Calculated properties

We ran evGW@r2SCAN on Hg2MgN4W [I-42m] and found that its theoretical VBM–CBM gap is 0.98 eV.

We ran LDA (VWN) on Cd3S4Se2Zn3 [P3m1] and found that its theoretical VBM–CBM gap is 0.91 eV.

When GeN4O2Ti3 [P1] is calculated with DFT-HSE06, the theoretical VBM–CBM gap is 3.58 eV.

We ran B1WC on CdIn4P4S [R3m] and found that its theoretical VBM–CBM gap is 1.26 eV.

When CdLiO4V [Cmcm] (at 5 GPa) is calculated with PBE0-1/3, the theoretical VBM–CBM gap is 6.11 eV.

We ran DFT-r2SCAN on WPt [P4/nmm] and found that its theoretical VBM–CBM gap is 0.00 eV.

We ran GW (G0W0 from PBEsol) on Sb2SiO5 [Cmc21] and found that its theoretical VBM–CBM gap is 3.91 eV.

As measured, BaMo2O8Sr (alloy, I41/a) has a band gap of 4.71 eV (nanostructure, UV-visible absorption). We ran DFT-PBEsol on BaMo2O8Sr [Pm] (+1.6% biaxial strain in the (100) plane) and found that its theoretical VBM–CBM gap is 3.72 eV.